KH2PO3S (Cm), -0.5% equibiaxial strain in (010) / PBEsol / volume: 14.0 Å^3/atom [observed: unstrained KH2PO3S (Cm): volume 14.40 Å³/atom (293 K, diffraction)]
ZrMoC2 (P4/mmm), +2.25% uniaxial strain parallel to [001] / PET-OMAD-S (machine-learned potential) / volume: 11.5 Å^3/atom